Simulation summary

hybrid DFT (HSE06) predicts that a neutral Se self-interstitial in Cd2Mg2SeTe3 (R3m, #160) (supercell size: 32 atoms, reference: pure elements) has an E_form of 1.19 eV.

r2SCAN+SOC predicts that the (11-20) Mo4W3Nb2 surface (P-3m1, #164) (8.9 Å thick layer) (remark: doubtful: it includes the strain energy of another functional's geometry) has a surface energy per unit area of 3.08 J m-2.

N12 predicts that BaCu2InSeS3 (Cm) has a calculated band-gap energy of 0.00 eV.

hybrid DFT (HSE06) gives the (010) Pt2B surface (Fddd, #70) (4.3 Å thick layer) a work function φ of 5.73 eV.

r2SCAN+D3(BJ) gives Bi incorporated on the Te sublattice (site 4 of 4) in SnHfS2Te2 (P3m1, #156) (site fraction 1/12) a density of electronic states g(E) within roughly 0.4 eV on either side of the Fermi level of 0.308 states/eV per atom.

N12-SX predicts that the (110) surface of SrCaAg (I4mm) (10.7 Å film) has a work function φ of 2.52 eV.

DD-r2SCANH gives N incorporated on the B sublattice (site 2 of 5) in MgB7 (C2/m, #12) (site fraction 1/56) a calculated max. energy gap near E_F of 1.157 eV and a calculated HOMO-LUMO gap of 0.771 eV. Experiment gives undoped MgB7 (Imma) a band gap of 1.9 eV (single crystal, UV-vis spectroscopy).

r2SCAN+rVV10 gives the (100) SnPb4S5 surface (I4/m, #87) (13.9 Å thick layer) a surface energy per unit area of 0.47 J m-2.